First-principles data

Crystal; Space group; expt.; Functional; Bulk modulus B0 [GPa]
potassium pentafluoroaluminate (K2AlF5); Cmcm; -; r2SCAN; 45
Sc2BaSe4; Pnma; -; r2SCAN; 61
Na3GaSiO5; Pna21; -; r2SCAN; 74
TaNaN2; Pna21; -; r2SCAN+rVV10; 73
quartz-type BPO4; P3121; BPO4 (I-4): bulk modulus 56 GPa (powder, high-pressure X-ray diffraction); r2SCAN; 96
AgMg3PdVO12P2; C2/c; -; r2SCAN+rVV10; 125
Ni3Pt13Cu2; P-31m; -; r2SCAN; 239
yttrium(III) selenide (Y2Se3); Ia-3; -; r2SCAN; 56
CdGa2Se4; Pc; CdGa2Se4 (I-4): bulk modulus 41.5 GPa (experimental value quoted from Grzechnik et al.); r2SCAN+rVV10; 39
Sn2NaSb2; R3m; -; r2SCAN+rVV10; 31
V13S24; C2/m; -; r2SCAN; 49
Al5Ga2RbO2N6; Cmc21; -; r2SCAN+rVV10; 137
CsPt5SbTe2; Cmmm; -; r2SCAN; 49
TaBiLa2O7; Cmcm; -; r2SCAN+rVV10; 151
ordered AlSb0.5As0.5; Pmm2; -; r2SCAN+rVV10; 65
Mo3Ni2Na2O12; P212121; -; r2SCAN+U; 64
Mo6TiAl3N12; P312; -; r2SCAN; 286
CuRb2As; Cmcm; -; r2SCAN+rVV10; 22
ScNb2N3; C2/m; -; r2SCAN; 279
Rb2CsAs2Cl9; P-3m1; -; r2SCAN+rVV10; 19
WTiNaRb4O3F9; Pm; -; r2SCAN; 32
CdCu2BaO4; I-42m; -; PBEsol; 121
Sr3SbAs; Pnma; -; r2SCAN+rVV10; 34
Au4Ti4C3; P4/mmm; -; r2SCAN; 180
Mo2TaB2; P4/mbm; -; LDA; 316
ordered Cd0.5Zn0.5SnN2; Pc; -; r2SCAN+rVV10; 145
Al4BeB2O10; P21/c; -; r2SCAN; 238
GaAsO4; Pna21; -; r2SCAN; 6
CdAl2O4; Pnma; -; r2SCAN; 219
TaAl3N4; P63mc; -; r2SCAN; 237
Tm2GeO5; Pnma; -; r2SCAN; 165
AlMgCaPN4; I-4; -; r2SCAN; 150